At the MS1 level, a tetragonal TlGaSe2(100) slab (I4/mcm) (8.0 Å film) shows a theoretical band gap of 1.05 eV. When bulk TlGaSe2 (monoclinic, C2/c) is measured, the band gap is 1.95 eV (indirect).

According to HSE, a trigonal MgScCu2Ga2(11-20) slab (P-3m1) (10.6 Å film) has a theoretical band gap of 0.00 eV.

At the HSE03 level, the (100) surface of Cd5SeTe4 (I-4m2) (6.8 Å film) shows a theoretical band gap of 1.90 eV. Measurements on bulk Cd5SeTe4 (alloy, F-43m) find a band gap of 1.43 eV (photoluminescence).

According to HSE, a monoclinic Nb2WMo6(100) slab (C2/m) (18.2 Å film) has a theoretical band gap of 0.00 eV.

According to GGA-PBEsol, a (100)-cut slab of CaLa2Pd (about 11 Å thick (on the ordered crystal's own axes), with Sr for the outermost Ca) has a theoretical band gap of 0.00 eV.

According to HISS, the (100) surface of Ag2HgSiSe4 (I-42m) (14.6 Å film) has a theoretical band gap of 1.47 eV.

At the SOGGA11 level, orthorhombic YCuSnS3 (Ama2) shows a theoretical band gap of 1.16 eV.

According to HSE, a rhombohedral MnFe4(0001) slab (R-3m) (12.1 Å film) has a theoretical band gap of 0.00 eV.

At the HSE level, orthorhombic CoNi3Cu2 (Pmn21) shows a theoretical band gap of 0.00 eV.

At the sX-LDA level, Ga2AlBAs4 (R3m) shows a theoretical band gap of 0.51 eV.

According to HSE, the (001) surface of MgCd4O5 (I4/mmm) (11.5 Å film) has a theoretical band gap of 1.31 eV.

At the HSE level, an orthorhombic Cs2PdS2(010) slab (Immm) (7.4 Å film) shows a theoretical band gap of 2.12 eV.

According to r²SCAN+rVV10, tetragonal Hf4NiAl (P4/mcc) has a theoretical band gap of 0.00 eV.

At the r²SCAN level, a tetragonal Fe5Al4Si(110) slab (P4/mmm) (4.0 Å film) shows a theoretical band gap of 0.00 eV.

At the HISS+SOC level, orthorhombic ordered ZrTe0.5Se0.5 (Amm2) shows a theoretical band gap of 0.00 eV.

According to HSE06@PBE, the (11-20) surface of HgZn2Te3 (P3m1) (8.8 Å film) has a theoretical band gap of 1.97 eV.

At the HSE12s level, monoclinic SbSeCl (P21/m) shows a theoretical band gap of 1.35 eV.

According to HSE, CrSeBr (P3m1) has a theoretical band gap of 1.77 eV.

According to GGA-PBEsol, ZrVNi4Ga2 (P4/mmm) has a theoretical band gap of 0.00 eV.

According to OFR2, orthorhombic Sc2SiGeO7 (Imma) has a theoretical band gap of 3.67 eV.

According to HSE, the (100) surface of WTaAs3 (C2/m) (16.6 Å film) has a theoretical band gap of 0.00 eV.

At the N12-SX level, the (11-20) surface of HgSbP (P3m1) (9.6 Å film) shows a theoretical band gap of 0.30 eV.

At the HSE level, a tetragonal Y4NbN5(110) slab (I4) (10.6 Å film) shows a theoretical band gap of 0.00 eV.

At the HSE level, MoGa2SbO8 (Cmmm) (remark: not the ground state) shows a theoretical band gap of 2.19 eV.

At the HSE level, orthorhombic YRh2Bi2 (Pmmn) shows a theoretical band gap of 0.00 eV.

At the HSE level, the (110) surface of SrPbSe2 (P4/mmm) (9.2 Å film) shows a theoretical band gap of 1.45 eV.

According to GGA-PBEsol, the (100) surface of Ag5F4Br (I4/m) (3.9 Å film) has a theoretical band gap of 0.52 eV.

According to HISS, the (010) surface of Cs2Se (Fdd2) (14.4 Å film) has a theoretical band gap of 2.54 eV.

According to vdW-DF-cx, monoclinic Pd3AuSn (C2/c) has a theoretical band gap of 0.00 eV.

According to HSE, monoclinic Sc3BiS6 (P21/m) has a theoretical band gap of 2.41 eV.

According to r²SCAN+D3(BJ)-ATM+SOC, a monoclinic NbMo2Al8(100) slab (C2/m) (9.1 Å film) has a theoretical band gap of 0.00 eV.

According to r²SCAN+rVV10, monoclinic Sr2Ag2ZrSe5 (C2/m) has a theoretical band gap of 0.42 eV.